Computed values

Within r2SCAN+rVV10, Ta2Nb7 (C2/m, no. 12) (at p = 4 GPa) is found to have a V/N of 18 Å³/atom.
Ta2Nb9 (C2/m, no. 12) was studied in PBEsol, where its calculated energy gap equals 0.0 eV.
Within rVV10, Co2Ga2Se5 (P-3m1, no. 164) (at p = 4.5 GPa) is found to have a unit-cell edge length a of 3.694 Å, a c-axis lattice parameter of 15.15 Å, a mass density of 6.047 g/cm3, a ⟨d_NN⟩ of 2.423 Å, a minimum first-shell distance around Co of 2.372 Å and a longest Co–X distance (X = first-shell neighbor) of 2.613 Å.
Ba2Li6In (P-3m1) was studied in PET-OMat-S (machine-learned potential), where its C44 equals 4.45 GPa, its Poisson's ratio (Voigt–Reuss–Hill average) equals 0.346, its polycrystalline longitudinal elastic wave velocity v_l equals 2.845 km s⁻¹, its polycrystalline transverse sound velocity equals 1.381 km s⁻¹ and its Θ_D (elastic) equals 150.8 K.
Ti2AuAg (Pmma) (on the lattice of Zr2AuAg) was studied in r2SCAN, where its density of electronic states g(E) within roughly 0.2 eV on either side of the Fermi level equals 0.684 states/eV per atom.
Na2VS2F (C2/m, no. 12) (at p = 8 GPa) was studied in MACE-MPA-0 (machine-learned potential), where its V/N equals 15 Å³/atom.
Within r2SCAN, Rh2Pt7 (Fmmm) is found to have a V/N of 15 Å³/atom.
Within r2SCAN, Au3CuS2 (I41/amd, no. 141) is found to have an electron effective mass of 0.20 m_0.
Within HSE06, LaBiIn2O6 (Pmn21, no. 31) (-1% equibiaxial strain in (010)) is found to have a calculated minimum vertical band gap of 4.100 eV and a median optical transition energy of 7.971 eV.
Ga2Al4P5As (Cm, no. 8) ((001) biaxial strain, ε_∥ = +3%, ε_⊥ = 0) was studied in mBJ, where its calculated minimum vertical band gap equals 2.474 eV.
Ga2SiSe (I-42d) (+4.5% shear strain between [100] and [001]) was studied in r2SCAN+D3(BJ), where its median optical transition energy equals 3.920 eV.
NpNi2Si2 (I4/mmm, no. 139) was studied in LDA, where its net spin moment equals 0.0 Bohr magnetons per atom.
ScInN2 (P3m1, no. 156) was studied in WC (remark: doubtful: it includes the strain energy of another functional's geometry), where its formation energy per atom equals -1.1 eV per atom.
Within r2SCAN, MgGe2 (I4/mmm, no. 139) is found to have a bulk modulus B of 57 GPa.
cesium manganese bromide (CsMnBr3) (P63/mmc, no. 194) (+2% equibiaxial strain in (0001)) was studied in PBEsol+U (remark: not the ground state), where its net spin moment equals 1.0 Bohr magnetons per atom.
Fe7Sn (I4/mmm, no. 139) (uniaxial [001] strain of -2%) was studied in PET-OMat-S (machine-learned potential), where its strain-induced change in total energy equals 0.982 meV per atom and its uniaxial stress σ (positive in tension) equals -1.333 GPa.
Within HSE06+D3(BJ), C12H12N2Te2 (P-1, no. 2) (uniaxial [001] strain of -1.5%) is found to have an electron effective mass of 1.26 m_0.
Within r2SCAN, MgRhF6 (P3) is found to have a mass density of 4.141 g/cm3, a ⟨d_NN⟩ of 1.908 Å, a unit-cell edge length a of 4.987 Å and a c-axis lattice parameter of 13.47 Å.
Within PET-OMat-S (machine-learned potential), BaAgZn2 (R-3m) is found to have a V/N of 26 Å³/atom.
tungsten mononitride (WN) (P63mc, no. 186) (+0.8% equibiaxial strain in (0001)) was studied in r2SCAN (remark: doubtful), where its strain-induced change in total energy equals 2.274 meV per atom.
MoSi (P213, no. 198) was studied in r2SCAN, where its V/N equals 14 Å³/atom.
Within r2SCAN, HgZn3S2Se2 (Pmm2, no. 25) is found to have a calculated energy gap of 1.1 eV.
Within PBEsol, SnSi7 (I-42m, no. 121) (in the unit cell of GeSi7) is found to have a frequency of the lowest Γ-point optical mode (negative values denote imaginary frequencies) of 86.45 cm^-1.
Within r2SCAN, SrPdCuZn (R3m, no. 160) is found to have a bulk modulus B of 57 GPa.
Within PBEsol, KNaZnCdSbAs (P3m1) is found to have a median optical transition energy of 2.541 eV.
Within PBEsol, Ga2Al4AsBi5 (P3m1) (+2% biaxial strain in the (11-20) plane) is found to have a V/N of 31 Å³/atom.
BiGa2AlN4 (I-4, no. 82) was studied in DD-RSH-CAM, where its calculated energy gap equals 1.1 eV.
Hf3Nb (Cmcm, no. 63) was studied in PET-OMat-S (machine-learned potential), where its V/N equals 21 Å³/atom.
Within PBEsol, rutile vanadium dioxide (AFM ↑↑↓↓) is found to have a ⟨d_NN⟩ of 1.907 Å.
C12H8AgN5O3 (C2, no. 5) (at p = 2 GPa) was studied in rVV10, where its V/N equals 10 Å³/atom. Experimentally, C12H8AgN5O3 (C2) at ambient pressure has a volume of 11.46 Å³/atom (293 K, diffraction).
Within HSE12, ZrHf4Co (P4/mmm) (+2.4% uniaxial strain along [001]) is found to have a calculated energy gap of 0.0 eV.
TiNbMn2 (P4/mmm, no. 123) was studied in MGGAC, where its calculated energy gap equals 0.0 eV.